Calculated properties

Compound; Symmetry; Case; Functional; Remark; Calculated band gap [eV]; lab value
Ti3Nb2Ga2C4; R-3m; NM calculation; r²SCAN; -; 0.00; -
BaNiO2; Cmcm; -; HSE; -; 2.68; -
SmRh6As4; P-6m2; -; r²SCAN; 4f levels left out; 0.00; -
LuSc3N4; R-3m; -; HSE; -; 0.86; -
TmBe3N3; P6_3/mmc; -; HSE; 4f levels left out; 2.33; -
SrHgO2; R-3m; -; HSE; -; 4.01; -
CuSiBS4; I-4; -; HSE; -; 2.30; -
Cu6ZnGa; Fm-3m; -; r²SCAN; -; 0.00; -
Ba2Cu7Se6; Amm2; -; r²SCAN; -; 0.00; -
TiGe2N4; P-3m1; -; HSE; -; 1.84; -
HoNiTe2; P-3m1; -; r²SCAN; 4f levels left out; 0.00; -
ThOsGe2; Immm; -; r²SCAN; -; 0.00; -
K2PtCl6-type K2SiH6; -; -; HSE; -; 3.11; -
Ruddlesden-Popper SrLa2Al2O7; I4/mmm; -; HSE; -; 4.40; -
Cu11Mg3Al19Te37; P1; -; r²SCAN; -; 1.47; -
Ba2AlTaO6; Fm-3m; -; HSE; -; 5.17; -
Li2SrO2; P-3m1; -; r²SCAN; -; 4.81; -
YSnSbO6; Pna21; -; HSE; -; 4.23; -
UWO6; Fm-3m; -; HSE; -; 3.07; -
half-Heusler LiInGe; -; -; HSE; -; 0.21; -
K4CO4; C2/c; -; HSE; -; 4.31; -
RhSbS; Pmn2_1; -; r²SCAN+rVV10; -; 0.08; -
TaO(AsO4); Pnma; -; DD-r²SCANH with spin-orbit coupling; -; 6.07; -
Li5AlO4; Ccc2; -; r²SCAN; -; 5.66; -
RbLiS; P4/nmm; -; HSE; -; 3.95; -
Li3MgAlTe2Se2; Pnma; -; r²SCAN+rVV10; -; 2.74; -
Zn3Be2Te5; Imm2; -; HSE; -; 2.67; Zn3Be2Te5 (alloy, F-43m): smallest direct gap = 2.97 eV (film, doped, 295 K, optical absorption edge)
LaIr2; Fd-3m; -; r²SCAN; -; 0.00; band gap = 0 eV (a metal, no gap)
Ni3RhAs2; P4mm; -; r²SCAN; -; 0.00; -
LaAl2Ge2; I4/mmm; -; GGA-PBE; -; 0.00; LaAl2Ge2 (P-3m1): band gap = 0 eV (a metal, no gap)
calcite-type ScBO3; R-3c; start: r²SCAN; GW (G0W0@r²SCAN); -; 7.61; -
Ag3Mg2TaO6; P6_322; -; HSE; -; 2.92; -